{"formula": "Ni3Pb", "sg": "No. 221", "xc": "r²SCAN", "average volume per atom [Å3/atom]": 13}
{"formula": "ordered ZnS0.6Te0.4", "sg": "No. 5", "case": "under uniaxial strain of +3% in the [010] direction", "xc": "Stillinger-Weber (force field)", "E(ε) − E(0) [meV per atom]": 4.636, "σ (uniaxial, tension positive) [GPa]": 2.146}
{"formula": "PtN2O2", "sg": "R-3m", "xc": "r2SCAN+D3(BJ)", "average volume per atom [Å3/atom]": 14}
{"formula": "Y2CoRu3P4", "sg": "No. 21", "xc": "PBEsol+DMFT", "maximum dynamically screened moment of a d shell in the paramagnetic state [μ_B]": 0.339, "largest instantaneous d-shell magnetic moment [μ_B]": 1.442, "quasiparticle mass enhancement 1/Z": 1.311}
{"formula": "ordered Ba0.75Sr0.25O2", "sg": "No. 71", "xc": "r²SCAN", "average volume per atom [Å3/atom]": 16}
{"formula": "Ba2ZnH6", "sg": "No. 164", "xc": "r²SCAN", "CBM effective mass [m_0]": 0.38}
{"formula": "Rh2CuAl2", "sg": "No. 156", "xc": "r²SCAN", "mass density [g/cm^3]": 7.233, "mean NN distance [Å]": 2.471, "cell parameter a [Å]": 4.104, "c-axis length [Å]": 5.090, "mean distance d_avg of the 11 nearest atoms from the Rh site [Å]": 2.628}
{"formula": "Be4CdTe5", "sg": "No. 119", "case": "under uniaxial strain of -0.8% in the [001] direction", "xc": "HSE", "minimum optical phonon frequency ω_min at the Γ point (imaginary modes negative) [cm^-1]": 42.48}
{"formula": "BaSr3Cd4In4", "sg": "Pm", "xc": "r²SCAN", "formation energy from the elements [eV/atom]": -0.5}
{"formula": "BiInS3", "sg": "P21/m", "case": "-1.6% biaxial strain in the (010) plane", "xc": "HSE", "calculated energy band gap [eV]": 1.9, "experimental value": "BiInS3 (Pnma): band gap 1.3 eV (film, 500 nm, optical absorption)"}
{"formula": "V3IrPt2", "sg": "No. 12", "xc": "r²SCAN", "mean distance d_avg of the 12 nearest atoms from the Pt site [Å]": 2.699}
{"formula": "YAgNiGe2", "sg": "No. 119", "xc": "r²SCAN", "mass density [g/cm^3]": 7.518, "mean NN distance [Å]": 2.598, "cell parameter a [Å]": 4.116, "c-axis length [Å]": 10.45, "mean distance d_avg of the 4 nearest atoms from the Ag site [Å]": 2.487}
{"formula": "Pb2AlNbO6", "sg": "No. 225", "xc": "SOGGA", "CBM effective mass [m_0]": 0.55}
{"formula": "LaCoCd5", "sg": "No. 123", "xc": "HSE", "average volume per atom [Å3/atom]": 25}
{"formula": "Y4Hf3ZrAs4", "sg": "C2/m", "xc": "GGA-PBEsol", "remark": "without LO-TO splitting", "maximum zone-center phonon frequency (no LO-TO splitting) [cm^-1]": 235}
{"formula": "Li2YScSe4", "sg": "No. 10", "xc": "r²SCAN", "hole effective mass (harmonic mean over directions) [m_0]": 0.623}
{"formula": "Sr2Ge", "sg": "No. 225", "xc": "WC", "Hill shear modulus [GPa]": 17.65, "Young's modulus (Voigt–Reuss–Hill average) [GPa]": 44.17, "C11 [GPa]": 65.50, "C12 [GPa]": 11.63, "C44 [GPa]": 13.21}
{"formula": "LiCd2AlO4", "sg": "I-42m", "xc": "MACE-MPA-0 (machine-learned potential)", "C44 [GPa]": 47.78, "polycrystalline Poisson's ratio ν (Hill average)": 0.328, "vL (polycrystal) [km/s]": 5.011, "shear sound speed (polycrystalline) [km/s]": 2.536, "Debye temperature ΘD from the average sound velocity [K]": 354.1}
{"formula": "Ir6Zn3Al2Ga", "sg": "No. 71", "xc": "SevenNet-l3i5 (machine-learned potential)", "Hill shear modulus [GPa]": 52.90, "Young's modulus (Voigt–Reuss–Hill average) [GPa]": 146.2, "highest zone-center phonon frequency of the computed cell [cm^-1]": 309.1, "mixing enthalpy with respect to Fm-3m Ir2ZnGa and Fm-3m Ir2ZnAl [meV per atom]": -2.717, "polycrystalline Poisson's ratio ν (Hill average)": 0.382, "vL (polycrystal) [km/s]": 4.343}
{"formula": "Ga2Al2As3Sb", "sg": "No. 42", "xc": "r2SCAN0", "calculated Eg (direct) [eV]": 2.300}
{"formula": "RuIrGa2", "sg": "Fm-3m", "xc": "r²SCAN", "electronic density of states near the Fermi level (within about 0.2 eV) [states/eV per atom]": 0.272, "polarization-averaged intraband plasma energy [eV]": 6.670, "direction-averaged resistivity scaling figure of merit (ρ0λ) [10⁻¹⁶ Ω m²]": 10.94}
{"formula": "LiPd2In", "sg": "No. 225", "xc": "DFT-LDA", "electronic density of states near the Fermi level (within about 0.2 eV) [states/eV per atom]": 0.413, "average Fermi velocity [10⁵ m/s]": 7.414}
{"formula": "Sr2CdSb2", "sg": "No. 36", "xc": "GGA-PBEsol", "remark": "without LO-TO splitting", "maximum zone-center phonon frequency (no LO-TO splitting) [cm^-1]": 154}
{"formula": "CsZnAs", "sg": "P63/mmc", "xc": "r2SCAN+D3(BJ)", "calculated energy band gap [eV]": 0.8}